{"formula": "Pd", "sg": "R-3m, No. 166", "xc": "PET-OMAD-S (machine-learned potential)", "remark": "without LO-TO splitting", "highest-frequency Γ mode without LO–TO splitting [1/cm]": 197}
{"formula": "wurtzite InN", "sg": "P63mc", "xc": "vdW-DF2", "remark": "without LO-TO splitting", "highest-frequency Γ mode without LO–TO splitting [1/cm]": 504, "observed": "InN (F-43m): highest zone-centre phonon = 457 cm⁻¹ (film, Raman scattering)"}
{"formula": "GeSi2", "sg": "Imma, No. 74", "case": "uniaxial [010] strain of -0.5%", "xc": "DFT-PBEsol", "remark": "without LO-TO splitting", "highest-frequency Γ mode without LO–TO splitting [1/cm]": 497}
{"formula": "In5PAs2Sb2", "sg": "C2/m, No. 12", "xc": "DFT-PBEsol", "remark": "without LO-TO splitting", "highest-frequency Γ mode without LO–TO splitting [1/cm]": 227}
{"formula": "magnesium zinc oxide Mg2Zn5O7", "sg": "R3m, No. 160", "xc": "DFT-r2SCAN", "remark": "without LO-TO splitting", "highest-frequency Γ mode without LO–TO splitting [1/cm]": 656}
{"formula": "Mg2SnSiAs4", "sg": "I-4, No. 82", "xc": "CAM-B3LYP", "remark": "without LO-TO splitting", "highest-frequency Γ mode without LO–TO splitting [1/cm]": 393}
{"formula": "intermetallic HfZr5Rh4Cu2", "sg": "I4mm, No. 107", "case": "ε_biax = +1.5% in the (110) plane", "xc": "DFT-r2SCAN", "remark": "without LO-TO splitting", "highest-frequency Γ mode without LO–TO splitting [1/cm]": 207}
{"formula": "hafnium vanadium boride HfV2B6", "sg": "P6/mmm, No. 191", "xc": "MACE-MPA-0 (machine-learned potential)", "remark": "without LO-TO splitting", "highest-frequency Γ mode without LO–TO splitting [1/cm]": 999}
{"formula": "PbGe5Si2", "sg": "P3m1, No. 156", "xc": "PET-OMat-S (machine-learned potential)", "remark": "without LO-TO splitting", "highest-frequency Γ mode without LO–TO splitting [1/cm]": 440}
{"formula": "trigonal Se", "xc": "optB88-vdW", "remark": "doubtful: it relaxed to a cell whose proportions differ from the given one's by over 8%; without LO-TO splitting", "highest-frequency Γ mode without LO–TO splitting [1/cm]": 199, "observed": "highest zone-centre phonon = 237 cm⁻¹ (trigonal selenium, single crystal, A1, Raman)"}
{"formula": "MgPd5Al4", "sg": "P4/mmm", "xc": "DFT-PBEsol", "remark": "without LO-TO splitting", "highest-frequency Γ mode without LO–TO splitting [1/cm]": 321}
{"formula": "tetra-auricupride (AuCu)", "xc": "DFT-HSE06", "remark": "without LO-TO splitting", "highest-frequency Γ mode without LO–TO splitting [1/cm]": 187}
{"formula": "BiTeH", "sg": "P-1, No. 2", "xc": "rVV10", "remark": "without LO-TO splitting", "highest-frequency Γ mode without LO–TO splitting [1/cm]": 4214}
{"formula": "In4As2NP", "sg": "Cm, No. 8", "case": "uniaxial [001] strain of +3%", "xc": "DFT-r2SCAN", "remark": "without LO-TO splitting", "highest-frequency Γ mode without LO–TO splitting [1/cm]": 446}
{"formula": "intermetallic Nb3Au2", "sg": "I4/mmm, No. 139", "case": "ε_biax = +1.2% in the (001) plane", "xc": "MACE-MPA-0 (machine-learned potential)", "remark": "without LO-TO splitting", "highest-frequency Γ mode without LO–TO splitting [1/cm]": 187}
{"formula": "Ga3AlP2Sb2", "sg": "P3m1, No. 156", "case": "ε = +2% along [11-20], all other strain components zero", "xc": "PET-OMat-S (machine-learned potential)", "remark": "without LO-TO splitting", "highest-frequency Γ mode without LO–TO splitting [1/cm]": 395}
{"formula": "Ca2Cd3Se4Te", "sg": "Cm", "case": "+0.75% uniaxial strain along [100]", "xc": "DFT-PBEsol", "remark": "without LO-TO splitting", "highest-frequency Γ mode without LO–TO splitting [1/cm]": 202}
{"formula": "lutetium cobalt germanide LuCo2Ge2", "sg": "I4/mmm, No. 139", "case": "ε = +3% along [001], all other strain components zero", "xc": "MACE-MPA-0 (machine-learned potential)", "remark": "without LO-TO splitting", "highest-frequency Γ mode without LO–TO splitting [1/cm]": 249}
{"formula": "L12 FePt3", "sg": "Pm-3m, No. 221", "case": "ε = +3% along [110], all other strain components zero", "xc": "DFT-HSE06", "remark": "not the ground state; without LO-TO splitting", "highest-frequency Γ mode without LO–TO splitting [1/cm]": 183}
{"formula": "InAl3AsSb3", "sg": "R3m, No. 160", "xc": "DFT (LDA)", "remark": "without LO-TO splitting", "highest-frequency Γ mode without LO–TO splitting [1/cm]": 339}
{"formula": "intermetallic BaCa4Cd", "sg": "P4/mmm, No. 123", "case": "ε_biax = -1.5% in the (001) plane", "xc": "DFT-HSE06", "remark": "without LO-TO splitting", "highest-frequency Γ mode without LO–TO splitting [1/cm]": 157}
{"formula": "zirconium titanium vanadium silicide ZrTiVSi6", "sg": "Cm, No. 8", "xc": "PET-OMAD-S (machine-learned potential)", "remark": "doubtful: it relaxed to a cell whose proportions differ from the given one's by over 8%; without LO-TO splitting", "highest-frequency Γ mode without LO–TO splitting [1/cm]": 352}
{"formula": "CdTlAs3O6", "sg": "R3, No. 146", "xc": "DFT-r2SCAN", "remark": "without LO-TO splitting", "highest-frequency Γ mode without LO–TO splitting [1/cm]": 813}
{"formula": "Be2AsP7", "sg": "P1, No. 1", "xc": "DFT-PBEsol", "remark": "without LO-TO splitting", "highest-frequency Γ mode without LO–TO splitting [1/cm]": 593}